DFT results

In the lab, Ba5Nb4O15 (P-3m1) shows a smallest direct gap of 3.9 eV (powder, diffuse reflectance). When Ba5Nb4O15 in P-3m1 (on the r2SCAN structure) is calculated with r2SCAN0, the theoretical lowest direct bandgap is 5.22 eV.

When CsBiGeS₄ in P2₁/c is calculated with r2SCAN, the cohesive energy E_coh is 3.44 eV per atom.